ceria (CeO2) by r²SCAN => cell volume per atom 13.4 A^3/atom [measured: volume = 13.20 Å³/atom (diffraction)]
olivine-type Ca2SiS4 by r²SCAN => cell volume per atom 24.7 A^3/atom